Calculated properties

| Compound | Space group | Theory | Remark | Result | lab value |
|---|---|---|---|---|---|
| InLiMg<sub>2</sub>Te<sub>4</sub> | Pmn2<sub>1</sub> | DFT-HSE06 | - | calculated min. direct gap 2.71 eV; calculated energy gap including spin-orbit interaction 2.35 eV | - |
| Sr2HgTeO6 | P21/c | DFT-HSE06 | - | calculated min. direct gap 2.89 eV; calculated energy gap including spin-orbit interaction 2.78 eV | - |
| Ba<sub>4</sub>Nb<sub>2</sub>O<sub>17</sub>Rb<sub>4</sub>TiW | P1 | DFT-HSE06 | - | calculated min. direct gap 4.88 eV; calculated energy gap including spin-orbit interaction 4.85 eV | - |
| AsHfRbS | R3m | DFT-HSE06 | - | calculated min. direct gap 1.96 eV; calculated energy gap including spin-orbit interaction 0.91 eV | - |
| Al<sub>5</sub>GaSe<sub>6</sub> | C2/m | DFT-HSE06 | - | calculated min. direct gap 1.98 eV; calculated energy gap including spin-orbit interaction 1.79 eV | - |
| Al4H6C3(BP4O16)(PO4) | P21 | DFT-HSE06 | - | calculated min. direct gap 6.79 eV; ρ 2.13 g/cm³; E<sub>hull</sub> (compound itself excluded from the hull) 29 meV atom⁻¹ | - |
| MgZnAs2 | Pca21 | DFT-HSE06 | - | calculated min. direct gap 1.07 eV; calculated energy gap including spin-orbit interaction 1.04 eV | - |
| B4Se3S3 | P-62c | DFT-HSE06 | - | calculated min. direct gap 2.95 eV | - |
| HoTe3 | P-3m1 | r²SCAN+D4 | 4f levels left out | calculated min. direct gap 0.23 eV | - |
| N<sub>7</sub>Sc<sub>2</sub>Ta<sub>3</sub> | C2/m | DFT-HSE06 | - | calculated min. direct gap 1.66 eV | - |
| F<sub>32</sub>Ge<sub>7</sub>Hf<sub>3</sub>TcTi | Cm | DFT-HSE06 | - | calculated min. direct gap 3.52 eV | - |
| LiSb3O8 | Immm | DFT-HSE06 | - | calculated min. direct gap 2.36 eV; calculated energy gap including spin-orbit interaction 2.37 eV; ρ 6.23 g/cm³; E<sub>hull</sub> (compound itself excluded from the hull) 34 meV atom⁻¹ | - |
| F<sub>3</sub>H<sub>3</sub>Hg<sub>2</sub>O<sub>2</sub> | P2<sub>1</sub> | DFT-HSE06 | - | calculated min. direct gap 3.01 eV; calculated energy gap including spin-orbit interaction 2.91 eV | - |
| Na<sub>2</sub>O<sub>5</sub>Si<sub>2</sub> | P2<sub>1</sub>/c | DFT-HSE06 | - | calculated min. direct gap 6.44 eV | - |
| delafossite AgO<sub>2</sub>Rh | - | DFT-HSE06 | - | calculated min. direct gap 2.46 eV; calculated energy gap including spin-orbit interaction 2.12 eV | optical gap 1.7 eV (the onset of absorption, at an unstated temperature, by diffuse reflectance, on a powder in KBr) |
| CsCuO<sub>3</sub>Sn | C2/c | DFT-HSE06 | - | calculated min. direct gap 2.32 eV; calculated energy gap including spin-orbit interaction 2.16 eV | - |
| SSe<sub>2</sub>Y<sub>2</sub> | Pnma | DFT-HSE06 | - | calculated min. direct gap 1.28 eV; calculated energy gap including spin-orbit interaction 1.17 eV | - |
| Hf<sub>2</sub>Li<sub>4</sub>N<sub>5</sub>Sc | P2<sub>1</sub>/m | DFT-HSE06 | - | calculated min. direct gap 2.42 eV; calculated energy gap including spin-orbit interaction 2.38 eV | - |
| AgHg2GaS4 | I-42m | DFT-r2SCAN | - | calculated min. direct gap 0.52 eV | - |
| O<sub>6</sub>Pb<sub>5</sub> | R3c | DFT-HSE06 | - | calculated min. direct gap 2.68 eV | - |
| N<sub>2</sub>W | P-6m2 | DFT-HSE06 | - | calculated min. direct gap 1.99 eV | - |
| CaO<sub>5</sub>Te<sub>2</sub> | P2<sub>1</sub>/c | DFT-HSE06 | - | calculated min. direct gap 4.82 eV | - |
| HO<sub>2</sub>Tl | Pnma | DFT-HSE06 | - | calculated min. direct gap 1.45 eV | - |
| FeGeMo | F-43m | DFT-HSE06 | - | calculated min. direct gap 1.31 eV; calculated energy gap including spin-orbit interaction 0.53 eV | - |